How well do first-principles methods describe Pr3ReO7 (Cmcm)?

Volume
- calculated, DFT (r2SCAN): 14.37 Å³/atom
- lab: 14.09 Å³/atom (diffraction)